Calculated properties

When CsCl-type ScRu (uniaxially strained by -3.6% along [001]) is calculated with DFT (PBE), the ρ_calc is 7.461 g/cc, the avg. NN distance rNN is 2.765 angstrom, the shortest Ru–neighbor distance in the first coordination shell is 2.765 angstrom, the maximum first-shell Ru–neighbour separation r_max is 2.765 angstrom and the mean strain normal to the load axis is 0.995 %. In the lab, unstrained ScRu (B2, Pm-3m) shows a density of 7.4 g/cm³.
We ran DFT (PBEsol) on Ba1 Cl2 Na4 S2 [P4/mmm] and found that its ρ_calc is 2.276 g/cc, its avg. NN distance rNN is 2.773 angstrom, its a is 4.826 angstrom, its lattice parameter c is 11.41 angstrom and its first-shell ⟨d⟩ at the Cl site is 3.129 angstrom.
When N8 Sn3 Zr3 [R3̄m] is calculated with DFT (PBEsol), the ρ_calc is 6.623 g/cc, the avg. NN distance rNN is 2.105 angstrom, the a is 6.388 angstrom, the lattice parameter c is 15.79 angstrom and the ⟨d⟩ from the Sn site to its 6 NNs is 2.198 angstrom.
When Ag1 Au1 Sn2 [P3̄m1] is calculated with DFT (LDA), the ρ_calc is 10.29 g/cc, the avg. NN distance rNN is 2.775 angstrom, the a is 4.292 angstrom, the lattice parameter c is 5.487 angstrom and the ⟨d⟩ from the Ag site to its 8 NNs is 2.829 angstrom.
We ran DFT (PBE) on Ba2 Co1 Ni1 Se4 [P4mm] and found that its ρ_calc is 5.995 g/cc, its avg. NN distance rNN is 2.624 angstrom, its a is 4.585 angstrom, its lattice parameter c is 9.330 angstrom and its first-shell ⟨d⟩ at the Se site is 2.435 angstrom.
We ran DFT (PBE) on HfZrC2 [R3m] and found that its ρ_calc is 7.503 g/cc, its avg. NN distance rNN is 2.187 angstrom, its a is 3.582 angstrom, its lattice parameter c is 17.55 angstrom and its ⟨d⟩ from the Zr site to its 4 NNs is 2.200 angstrom.
When C3 Si3 Sn2 [R3m] is calculated with DFT (PBEsol), the ρ_calc is 4.474 g/cc, the avg. NN distance rNN is 2.057 angstrom, the a is 3.603 angstrom, the lattice parameter c is 35.44 angstrom and the ⟨d⟩ from the C site to its 4 NNs is 2.095 angstrom.
When Nb1 Re3 S5 Se3 [P3m1] is calculated with r2SCAN+D3(BJ), the ρ_calc is 7.518 g/cc, the avg. NN distance rNN is 2.446 angstrom, the a is 3.327 angstrom, the lattice parameter c is 24.16 angstrom and the ⟨d⟩ from the Re site to its 6 NNs is 2.430 angstrom.
We ran DFT (PBE) on Sc1 Zn3 [P6₃/mmc] and found that its ρ_calc is 6.014 g/cc, its avg. NN distance rNN is 2.761 angstrom, its a is 5.912 angstrom, its lattice parameter c is 4.398 angstrom and its ⟨d⟩ from the Sc site to its 12 NNs is 2.894 angstrom.
When cubic indium(III) phosphide [F4̄3m] is calculated with DFT (PBE), the ρ_calc is 4.577 g/cc, the avg. NN distance rNN is 2.580 angstrom, the a is 5.959 angstrom and the ⟨d⟩ from the In site to its 4 NNs is 2.580 angstrom. Experiment gives it a density of 4.79 g/cm³ (theoretical density) and a = 5.87 Å (300 K).
When As4 Au6 K3 Na3 [Cm] is calculated with DFT (PBEsol), the ρ_calc is 6.934 g/cc, the avg. NN distance rNN is 2.781 angstrom, the a is 13.77 angstrom, the b lattice parameter is 5.913 angstrom, the lattice parameter c is 10.14 angstrom and the angle β between the conventional lattice vectors a and c is 104.7 °.
We ran DFT (r2SCAN) on Pb1 S1 Te1 Zn1 [R3m] and found that its ρ_calc is 5.821 g/cc, its avg. NN distance rNN is 2.649 angstrom, its a is 4.016 angstrom, its lattice parameter c is 26.48 angstrom and its ⟨d⟩ from the Pb site to its 4 NNs is 3.128 angstrom.
When Cd1 Hg1 S2 [R3m] is calculated with DFT (PBEsol), the ρ_calc is 6.237 g/cc, the avg. NN distance rNN is 2.529 angstrom, the a is 4.144 angstrom, the lattice parameter c is 20.25 angstrom and the ⟨d⟩ from the S site to its 4 NNs is 2.536 angstrom.
When AlB2-type WB2 [P6/mmm] is calculated with DFT (PBEsol), the ρ_calc is 13.08 g/cc, the avg. NN distance rNN is 1.962 angstrom, the a is 3.015 angstrom, the lattice parameter c is 3.312 angstrom and the ⟨d⟩ from the W site to its 12 NNs is 2.403 angstrom. In experiments on it, a = 3.02, c = 3.05 Å (diffraction). In experiments on WB2 (phase not stated), the density is 13 g/cm³.
We ran DFT (PBE) on Bi2 Co1 Ni1 Si2 [R3m] and found that its ρ_calc is 8.641 g/cc, its avg. NN distance rNN is 2.486 angstrom, its a is 4.472 angstrom, its lattice parameter c is 19.70 angstrom and its ⟨d⟩ from the Bi site to its 10 NNs is 2.899 angstrom.
When Fe3 Ni2 [Immm] is calculated with DFT (PBE), the ρ_calc is 8.280 g/cc, the avg. NN distance rNN is 2.516 angstrom, the a is 2.518 angstrom, the b lattice parameter is 3.548 angstrom, the lattice parameter c is 12.79 angstrom and the ⟨d⟩ from the Ni site to its 8 NNs is 2.517 angstrom.
We ran DFT (PBEsol) on Co2 Si2 Y1 [I4/mmm] and found that its ρ_calc is 6.146 g/cc, its avg. NN distance rNN is 2.394 angstrom, its a is 3.833 angstrom, its lattice parameter c is 9.671 angstrom and its ⟨d⟩ from the Co site to its 4 NNs is 2.247 angstrom. Measurements on Co2 Si2 Y1 (I4/mmm) find a = 3.888, c = 9.734 Å (powder, X-ray diffraction).
We ran DFT (PBEsol) on Na2KTlF6 [Fm-3m] and found that its ρ_calc is 3.474 g/cc, its avg. NN distance rNN is 2.399 angstrom, its a is 9.171 angstrom and its ⟨d⟩ from the Tl site to its 6 NNs is 2.153 angstrom.
When TiHf2NbSi4 [Pmmm] is calculated with DFT (PBEsol), the ρ_calc is 7.951 g/cc, the avg. NN distance rNN is 2.619 angstrom, the a is 3.712 angstrom, the b lattice parameter is 4.550 angstrom, the lattice parameter c is 7.544 angstrom and the ⟨d⟩ from the Nb site to its 12 NNs is 2.812 angstrom.
We ran DFT (PBEsol) on Fe2 S1 Se1 [P2₁/m] and found that its ρ_calc is 6.687 g/cc, its avg. NN distance rNN is 2.303 angstrom, its a is 5.639 angstrom, its b lattice parameter is 3.448 angstrom, its lattice parameter c is 6.064 angstrom and its angle β between the conventional lattice vectors a and c is 110.3 °.
We ran DFT (r2SCAN) on O6 Pb2 Ru1 Zr1 [P4/mmm] and found that its ρ_calc is 8.669 g/cc, its avg. NN distance rNN is 2.169 angstrom, its a is 4.073 angstrom, its lattice parameter c is 8.113 angstrom and its ⟨d⟩ from the Pb site to its 12 NNs is 2.877 angstrom.
When Cd1 Fe4 Mn2 Pb1 [R3̄m] is calculated with DFT (PBE), the ρ_calc is 9.400 g/cc, the avg. NN distance rNN is 2.626 angstrom, the a is 4.325 angstrom, the lattice parameter c is 21.36 angstrom and the ⟨d⟩ from the Pb site to its 8 NNs is 2.683 angstrom.
When C2 Fe3 Ge1 [P6₃/mmc] is calculated with DFT (PBEsol), the ρ_calc is 7.614 g/cc, the avg. NN distance rNN is 2.010 angstrom, the a is 2.938 angstrom, the lattice parameter c is 15.41 angstrom and the first-shell ⟨d⟩ at the Fe site is 1.961 angstrom.
When LaMnO3 [Pm-3m] is calculated with DFT (PBEsol), the ρ_calc is 7.037 g/cc, the avg. NN distance rNN is 2.085 angstrom, the a is 3.850 angstrom and the ⟨d⟩ from the Mn site to its 6 NNs is 1.925 angstrom. Measurements on LaMnO3 (Pnma) find a density of 6600 kg/m³ (298 K, from lattice constants).